Computed values

Compound	Symmetry	Case	Method	Remark	Result	experimental value
α-Bi2O3	P21/c, no. 14	-	r²SCAN	-	a 5.880 Å; cell length b 8.181 Å; c lattice constant 7.498 Å; ρ_calc 9.305 g/cm^3; average nearest-neighbour interatomic distance 2.160 Å; β (conventional cell) 112.8 degrees	a = 5.849, b = 8.164, c = 7.504 Å (alpha, monoclinic, 300 K, synchrotron powder XRD, on the paper's own axes), density = 9.04 g/cm³ (monoclinic)
WMoHfN3	Imm2, no. 44	at a pressure of 2.5 GPa	r²SCAN	-	a 2.887 Å; cell length b 3.897 Å; c lattice constant 11.81 Å; ρ_calc 12.51 g/cm^3; average nearest-neighbour interatomic distance 1.997 Å; shortest N nearest-neighbour distance 1.948 Å	-
Zr2Pr2O5S2	I4/mmm, no. 139	at a pressure of 10 GPa	GGA-PBEsol	-	a 3.867 Å; c lattice constant 23.41 Å; ρ_calc 5.770 g/cm^3; average nearest-neighbour interatomic distance 2.216 Å; shortest S nearest-neighbour distance 2.764 Å; longest S–X distance (X = first-shell neighbor) 3.385 Å	-
HgZn3Pt4Zr8	Immm, no. 71	under biaxial strain of +1.5% in the (001) plane	r²SCAN	-	a 6.470 Å; cell length b 8.102 Å; c lattice constant 11.53 Å; ρ_calc 10.48 g/cm^3; average nearest-neighbour interatomic distance 2.852 Å; shortest Pt nearest-neighbour distance 2.785 Å	-
Mo3WN4	C2/m, no. 12	under uniaxial strain of +1% in the [001] direction	r²SCAN	-	a 12.40 Å; cell length b 2.846 Å; c lattice constant 5.000 Å; ρ_calc 10.83 g/cm^3; average nearest-neighbour interatomic distance 2.162 Å; shortest N nearest-neighbour distance 2.150 Å	-
In2Nb3Hf	P1, no. 1	under biaxial strain of -1% in the (001) plane	r²SCAN	-	a 5.835 Å; cell length b 5.839 Å; c lattice constant 7.310 Å; ρ_calc 9.767 g/cm^3; average nearest-neighbour interatomic distance 2.864 Å; shortest Hf nearest-neighbour distance 2.893 Å	-
CoFe4Mn3	P2/m, no. 10	at a pressure of 5 GPa	GGA-PBEsol	-	a 2.379 Å; cell length b 3.933 Å; c lattice constant 9.025 Å; ρ_calc 8.826 g/cm^3; average nearest-neighbour interatomic distance 2.368 Å; shortest Co nearest-neighbour distance 2.379 Å	-
CoK2Te2	Ibam, no. 72	NSP calculation	GGA-PBEsol	-	a 7.176 Å; cell length b 13.72 Å; c lattice constant 6.488 Å; ρ_calc 4.079 g/cm^3; average nearest-neighbour interatomic distance 2.868 Å	-
AlGa4Sb5	Cm, no. 8	under biaxial strain of -1.6% in the (11-20) plane	r²SCAN	-	a 7.410 Å; cell length b 4.389 Å; c lattice constant 17.61 Å; ρ_calc 5.359 g/cm^3; average nearest-neighbour interatomic distance 2.629 Å; shortest Ga nearest-neighbour distance 2.624 Å	-
PtSi4	Ccce	at 2.5 GPa	r²SCAN	-	a 5.508 Å; cell length b 9.876 Å; c lattice constant 5.529 Å; ρ_calc 6.790 g/cm^3; average nearest-neighbour interatomic distance 2.429 Å; shortest Pt nearest-neighbour distance 2.471 Å	-
Ga2AlP3	Cm	+1% biaxial strain in the (010) plane	r²SCAN	-	a 14.47 Å; cell length b 3.829 Å; c lattice constant 9.291 Å; ρ_calc 3.480 g/cm^3; average nearest-neighbour interatomic distance 2.367 Å; shortest Al nearest-neighbour distance 2.365 Å	-
Cr3B4	Immm, no. 71	at a pressure of 8 GPa	r²SCAN	-	a 2.874 Å; cell length b 2.906 Å; c lattice constant 12.89 Å; ρ_calc 6.147 g/cm^3; average nearest-neighbour interatomic distance 1.905 Å; shortest B nearest-neighbour distance 1.711 Å	Cr3B4 (Immm): a = 2.952, b = 2.986, c = 13.02 Å (diffraction, on the paper's own axes); Cr3B4 (Immm) at ambient pressure: density = 5.76 g/cm³ (theoretical density)
PdPtBa4	C2/m, no. 12	-	r²SCAN	-	a 17.16 Å; cell length b 4.588 Å; c lattice constant 7.962 Å; ρ_calc 5.078 g/cm^3; average nearest-neighbour interatomic distance 3.136 Å; β (conventional cell) 117.4 degrees	-
Sr5N2SeS	Cm, no. 8	-	HSE	-	a 14.09 Å; cell length b 4.966 Å; c lattice constant 8.121 Å; ρ_calc 4.116 g/cm^3; average nearest-neighbour interatomic distance 2.654 Å; β (conventional cell) 124.9 degrees	-
C16H28CuN2O2	C2/c, no. 15	under biaxial strain of -2.25% in the (100) plane	HSE06+D3	-	a 11.21 Å; cell length b 9.538 Å; c lattice constant 15.67 Å; ρ_calc 1.371 g/cm^3; average nearest-neighbour interatomic distance 1.140 Å; shortest C nearest-neighbour distance 1.079 Å	-
PbTi2KO6	C2/c, no. 15	-	r²SCAN	-	a 10.70 Å; cell length b 10.11 Å; c lattice constant 6.118 Å; ρ_calc 4.590 g/cm^3; average nearest-neighbour interatomic distance 1.953 Å; β (conventional cell) 106.7 degrees	-
Pd3Te8	R-3	-	r²SCAN	-	a 9.496 Å; c lattice constant 10.81 Å; ρ_calc 7.910 g/cm^3; average nearest-neighbour interatomic distance 2.690 Å; shortest Te nearest-neighbour distance 2.673 Å; longest Te–X distance (X = first-shell neighbor) 3.197 Å	-
WVGe4	C2/m, no. 12	under biaxial strain of -1.6% in the (100) plane	r²SCAN	-	a 8.856 Å; cell length b 3.242 Å; c lattice constant 6.469 Å; ρ_calc 10.09 g/cm^3; average nearest-neighbour interatomic distance 2.632 Å; shortest V nearest-neighbour distance 2.623 Å	-
Zr3HfSTe7	P3m1, no. 156	under biaxial strain of -1.6% in the (0001) plane	r2SCAN+D3(BJ)	-	a 3.874 Å; c lattice constant 26.83 Å; ρ_calc 6.560 g/cm^3; average nearest-neighbour interatomic distance 2.829 Å; shortest Hf nearest-neighbour distance 2.860 Å; longest Hf–X distance (X = first-shell neighbor) 2.860 Å	-
Mo3TiGe8	Pm, no. 6	-	r²SCAN	-	a 6.396 Å; cell length b 3.445 Å; c lattice constant 8.682 Å; ρ_calc 7.958 g/cm^3; average nearest-neighbour interatomic distance 2.599 Å; β (conventional cell) 90.11 degrees	-
Ru2BaSiP	I4mm, no. 107	-	r²SCAN	-	a 4.156 Å; c lattice constant 11.68 Å; ρ_calc 6.560 g/cm^3; average nearest-neighbour interatomic distance 2.548 Å; shortest Ru nearest-neighbour distance 2.310 Å; longest Ru–X distance (X = first-shell neighbor) 2.345 Å	-
Ge6Si5C3	Cm, no. 8	-	r²SCAN	-	a 25.69 Å; cell length b 3.586 Å; c lattice constant 5.155 Å; ρ_calc 4.363 g/cm^3; average nearest-neighbour interatomic distance 2.070 Å; β (conventional cell) 101.2 degrees	-
OsO2F4	P61	+1.5% biaxial strain in the (0001) plane	r2SCAN+D3(BJ)	-	a 4.974 Å; c lattice constant 27.02 Å; ρ_calc 5.133 g/cm^3; average nearest-neighbour interatomic distance 1.793 Å; shortest Os nearest-neighbour distance 1.680 Å; longest Os–X distance (X = first-shell neighbor) 1.910 Å	-
AlZn2Ca4	R-3m, no. 166	-	r²SCAN	-	a 5.164 Å; c lattice constant 25.36 Å; ρ_calc 2.705 g/cm^3; average nearest-neighbour interatomic distance 3.143 Å	-
Zn3Hg2Se5	R3m, no. 160	-	r²SCAN	-	a 4.134 Å; c lattice constant 51.39 Å; ρ_calc 6.498 g/cm^3; average nearest-neighbour interatomic distance 2.508 Å	-
Mn23C6	Fm-3m, no. 225	-	GGA-PBEsol	doubtful	a 10.24 Å; ρ_calc 8.256 g/cm^3; average nearest-neighbour interatomic distance 2.069 Å; shortest C nearest-neighbour distance 2.027 Å; longest C–X distance (X = first-shell neighbor) 2.044 Å	a = 10.585 Å (complex fcc), density = 7.53 g/cm³ (X-ray density)
Zn2Cd6Se5Te3	P3m1, no. 156	-	HSE	-	a 4.374 Å; c lattice constant 28.74 Å; ρ_calc 5.519 g/cm^3; average nearest-neighbour interatomic distance 2.633 Å; shortest Se nearest-neighbour distance 2.469 Å; longest Se–X distance (X = first-shell neighbor) 2.673 Å	-
Al3Cu2IrHf3	P-62m, no. 189	at a pressure of 12 GPa	r²SCAN	-	a 6.326 Å; c lattice constant 3.977 Å; ρ_calc 11.27 g/cm^3; average nearest-neighbour interatomic distance 2.525 Å	-
Au2RbPSe4	I222, no. 23	under biaxial strain of +1.5% in the (001) plane	HSE	-	a 6.533 Å; cell length b 8.654 Å; c lattice constant 8.914 Å; ρ_calc 5.445 g/cm^3; average nearest-neighbour interatomic distance 2.464 Å; shortest Se nearest-neighbour distance 2.237 Å	-
Ga2Al2PAs3	P3m1	+1% uniaxial strain along [0001]	HSE	-	a 3.965 Å; c lattice constant 13.19 Å; ρ_calc 4.153 g/cm^3; average nearest-neighbour interatomic distance 2.430 Å; shortest P nearest-neighbour distance 2.396 Å; longest P–X distance (X = first-shell neighbor) 2.412 Å	-
GaZn2Au	P4/mmm, no. 123	-	r²SCAN	-	a 3.512 Å; c lattice constant 5.184 Å; ρ_calc 10.32 g/cm^3; average nearest-neighbour interatomic distance 2.587 Å	-
Al4CuMn3	Pmmm, no. 47	under biaxial strain of +2.4% in the (001) plane	GGA-PBEsol	-	a 2.918 Å; cell length b 4.276 Å; c lattice constant 8.255 Å; ρ_calc 5.422 g/cm^3; average nearest-neighbour interatomic distance 2.521 Å; shortest Cu nearest-neighbour distance 2.549 Å	-